Simulation summary

chalcopyrite-type CuPN2; HSE06; calculated largest gap near EF 3.316 eV; calculated gap between the highest occupied and lowest unoccupied levels 3.316 eV
In2Ga3P2As3 in Cm, Ge substituting for In (next to 3 As and 1 P), 1 in 6; r2SCAN+rVV10; calculated largest gap near EF 0.642 eV; calculated gap between the highest occupied and lowest unoccupied levels 0.000 eV
AuYBa2O6 in #225, neutral V(O), 40-atom host supercell; LDA; calculated largest gap near EF 1.165 eV; calculated gap between the highest occupied and lowest unoccupied levels 1.165 eV
InSc2N3 in #47, Zn(In), 1 out of 4; HSE06; calculated largest gap near EF 1.555 eV; calculated gap between the highest occupied and lowest unoccupied levels 0.000 eV
Rb2PoCl6 in #87, vanadium incorporated on the Po sublattice, 1 out of 4; DD-r2SCANH (remark: doubtful); calculated largest gap near EF 3.465 eV
PdIrCs2O6 in #164, neutral Pd(i), 30-atom host supercell; HSE06 (remark: not the ground state); calculated largest gap near EF 0.628 eV; calculated gap between the highest occupied and lowest unoccupied levels 0.209 eV; net magnetic moment of the simulation cell (spin only) 9 Bohr magnetons; highest spin moment of any atom 1.188 Bohr magnetons
Zn5Hg3S7Se in #156; CAM-B3LYP; calculated largest gap near EF 3.911 eV; calculated gap between the highest occupied and lowest unoccupied levels 3.911 eV
La2MgSiO6 in #148, Cu(Mg), 1 out of 7; HSE06 (remark: doubtful); calculated largest gap near EF 3.305 eV
Al5GaP4As2 in #156, Pb(Ga), 1 out of 4; TASK; calculated largest gap near EF 1.037 eV; calculated gap between the highest occupied and lowest unoccupied levels 0.000 eV
Ti3SiO8 in #8, neutral V(Ti) (4-fold site), 36-atom host supercell; HSEsol; calculated largest gap near EF 2.325 eV; calculated gap between the highest occupied and lowest unoccupied levels 1.599 eV; net magnetic moment of the simulation cell (spin only) 4 Bohr magnetons; highest spin moment of any atom 1.348 Bohr magnetons
GaAlAs2 in P3m1, neutral Al vacancy (site 3 of 3), 36-atom cell; PBEsol (remark: doubtful); calculated largest gap near EF 0.411 eV
Mg3Zn5S5Te3 in P3m1; RS-DDH; calculated largest gap near EF 1.690 eV; calculated gap between the highest occupied and lowest unoccupied levels 1.690 eV
4H-ZnS, Be(Zn) (site 1 of 2), 1 out of 16; DD-RSH-CAM; calculated largest gap near EF 4.159 eV; calculated gap between the highest occupied and lowest unoccupied levels 4.159 eV; vs expt.: undoped ZnS (4H, P63mc): band gap = 3.85 eV
AgAlO2 in Pna21, Na substituting for Ag, 1 in 8; HSE12; calculated largest gap near EF 3.040 eV; calculated gap between the highest occupied and lowest unoccupied levels 3.040 eV; vs expt.: AgAlO2 (Pna21): optical gap = 2.8 eV (give or take 0.1, at an unstated temperature, by diffuse reflectance, on a powder)
Ag3SbS2Se2 in #5; MVS; calculated largest gap near EF 0.809 eV; calculated gap between the highest occupied and lowest unoccupied levels 0.784 eV
Nb2Se9 in C2/c; M08-HX; calculated largest gap near EF 3.763 eV; calculated gap between the highest occupied and lowest unoccupied levels 3.763 eV
Al2MgGeN4 in #6, neutral Mg(Ge), 32-atom host supercell; r2SCAN+D3(BJ)-ATM; calculated largest gap near EF 2.887 eV; calculated gap between the highest occupied and lowest unoccupied levels 0.000 eV
stannite SnCdCu2S4 in #121, P(Sn), 1 out of 4; r²SCAN; calculated largest gap near EF 0.216 eV; calculated gap between the highest occupied and lowest unoccupied levels 0.000 eV; vs expt.: undoped SnCdCu2S4 (I-42m): band gap = 1.41 eV
Zn4STe3 in #38, neutral Te(Zn) (next to 1 S and 3 Te), 32-atom host supercell; HSE06; calculated largest gap near EF 1.308 eV; calculated gap between the highest occupied and lowest unoccupied levels 1.308 eV
Fr4TeO5 in #79, Ta(Te), 1 out of 4; HSE06 (remark: doubtful: the cell's symmetry or starting geometry may have kept it from a lower structure); calculated largest gap near EF 1.565 eV; calculated gap between the highest occupied and lowest unoccupied levels 1.133 eV; highest spin moment of any atom 0.268 Bohr magnetons
triclinic W2La2O9, Eu(La) (site 1 of 2), 1 out of 4; HSEsol (remark: doubtful); calculated largest gap near EF 2.295 eV
scheelite ZrGeO4, Pb(Ge), 1 out of 4; PBEsol; calculated largest gap near EF 2.591 eV; calculated gap between the highest occupied and lowest unoccupied levels 2.591 eV
Ni2GeO4 in #227; mBJ; calculated largest gap near EF 3.645 eV; calculated gap between the highest occupied and lowest unoccupied levels 3.645 eV
Al3Ga2N5 in #44, Cd(Al) (site 2 of 2), 1 out of 15; HISS; calculated largest gap near EF 3.623 eV; calculated gap between the highest occupied and lowest unoccupied levels 0.813 eV; net magnetic moment of the simulation cell (spin only) 1 Bohr magnetons; highest spin moment of any atom 0.464 Bohr magnetons; vs expt.: Al3Ga2N5 (alloy, P63mc): band gap = 5.0 eV (film, 10 K, band-edge photoluminescence peak)
AuSr8P5 in #82; HSE06; calculated largest gap near EF 1.642 eV; calculated gap between the highest occupied and lowest unoccupied levels 1.642 eV
WSnO4 in P213, Al substituting for Sn, 1 in 4; PBE0 (remark: doubtful); calculated largest gap near EF 2.930 eV; vs expt.: undoped WSnO4 (β (cubic), P213): band gap = 2.7 eV (direct, approximate)
Zr3GeO8 in I-42m, neutral O interstitial, 24-atom cell; r²SCAN; calculated largest gap near EF 4.396 eV; calculated gap between the highest occupied and lowest unoccupied levels 4.396 eV
SnTiS3Se, neutral V(Sn) in a sheet, 36-atom host supercell; HISS; calculated largest gap near EF 1.000 eV; calculated gap between the highest occupied and lowest unoccupied levels 1.000 eV
BaMgF4 in Cmc21, Cl substituting for F (site 3 of 4), 6.25% Cl; PBEsol; calculated largest gap near EF 6.077 eV; calculated gap between the highest occupied and lowest unoccupied levels 6.077 eV; vs expt.: undoped BaMgF4 (Cmc21): optical gap = 9.5 eV (absorption onset from transmission and excitation spectra)
AlSc4Y3N8 in #3; TPSSh; calculated largest gap near EF 0.788 eV; calculated gap between the highest occupied and lowest unoccupied levels 0.788 eV
monoclinic HfO2 in P21/c, Ce substituting for Hf, 1 in 8; MS0; calculated largest gap near EF 2.384 eV; calculated gap between the highest occupied and lowest unoccupied levels 2.384 eV; vs expt.: undoped HfO2 (P21/c): band gap = 5.9 eV
CdMg3S4 in #215; AM05; calculated largest gap near EF 2.712 eV; calculated gap between the highest occupied and lowest unoccupied levels 2.712 eV